Computed values

r²SCAN+rVV10 run on La3Au3Sb4 [I-43d] finished: D_calc = 9.47 g/cm^3, ΔE vs. competing phases = -71 meV atom⁻¹, E_coh = 4.62 eV per atom
r2SCAN run on orthorhombic YCrB4 [Pbam] finished: magnetization M = 0.00 Bohr magnetons per atom
PBE run on orthorhombic LuPtAl [Pnma] finished: D_calc = 11.52 g/cm^3, ΔE vs. competing phases = -80 meV atom⁻¹, E_coh = 5.53 eV per atom, density of states at the Fermi level = 0.43 per eV per atom
r2SCAN run on orthorhombic LuRuGe [Pnma] finished: mean atomic volume = 17.8 Å^3/atom [experimental value: volume = 17.81 Å³/atom (diffraction)]
r²SCAN+rVV10 run on orthorhombic MnSnN2 [Pna2_1] finished: D_calc = 6.02 g/cm^3, ΔE vs. competing phases = 114 meV atom⁻¹, E_coh = 4.36 eV per atom
HSE06 run on orthorhombic LiGe2N3 [Cmc2_1] finished: mean atomic volume = 11.0 Å^3/atom
r2SCAN run on MnCuGe [P4/nmm] finished: largest local moment = 3.73 μB, saturation magnetization = 0.00 T, absolute DOS spin polarization at EF = 0.0 %, E(lowest non-FM order) − E(FM) = -40 meV per magnetic atom
r2SCAN run on La2ZnTiO6 [R-3] finished: heat of formation = -3.26 eV per atom
r2SCAN run on tetragonal SrAuGe3 [I4mm] finished: calculated VBM–CBM gap = 0.00 eV
r2SCAN run on SrFeO2F [Ima2] finished: calculated Eg (direct) = 1.82 eV
rev-vdW-DF2 run on LiSO3F [C2/m] finished: magnetization M = 0.00 Bohr magnetons per atom
r²SCAN+D4 run on LiAsTeS [Pm] finished: D_calc = 4.23 g/cm^3
r2SCAN run on Er2NiBi2 [R3m] finished: D_calc = 10.59 g/cm^3, ΔE vs. competing phases = 30 meV atom⁻¹, density of states at the Fermi level = 0.13 per eV per atom
PBE+U run on monoclinic NaCrCl3 [Cc] finished: D_calc = 2.50 g/cm^3
r2SCAN run on orthorhombic ScCoB4 [Cmmm] finished: mean atomic volume = 8.6 Å^3/atom
r2SCAN run on rhombohedral TiNbN3 [R-3] finished: magnetization M = 0.00 Bohr magnetons per atom
r2SCAN run on rhombohedral La2Ni14Si3 [R-3m] finished: D_calc = 8.18 g/cm^3, ΔE vs. competing phases = 21 meV atom⁻¹, E_coh = 5.00 eV per atom, density of states at the Fermi level = 0.75 per eV per atom
HSE06 run on cubic Ni7O8 [Fm-3m] finished: Heyd–Scuseria–Ernzerhof (HSE06) energy gap Eg = 2.51 eV
r²SCAN+rVV10 run on rhombohedral AcAlCl6 [R3] finished: heat of formation = -2.31 eV per atom
r2SCAN run on tetragonal VCrReMn [P4/nmm] finished: modulus of elasticity in shear = 113 GPa, elastic modulus = 276 GPa
r2SCAN run on Rb2WNF5 [Cm] finished: magnetization M = 0.00 Bohr magnetons per atom
r²SCAN+rVV10 run on monoclinic K4Nb2S11 [C2] finished: magnetization M = 0.00 Bohr magnetons per atom
a learned potential (on structures that it relaxed and DFT didn't) run on chalcopyrite AgGaSe2, ion: Ag, by: vacancy, directions: 1 finished: Ag vacancy migration barrier from a machine-learned potential = 0.51 eV
r2SCAN run on rhombohedral Ni3SnBiS2 [R-3m] finished: D_calc = 7.85 g/cm^3, ΔE vs. competing phases = 15 meV atom⁻¹, E_coh = 3.97 eV per atom, density of states at the Fermi level = 0.28 per eV per atom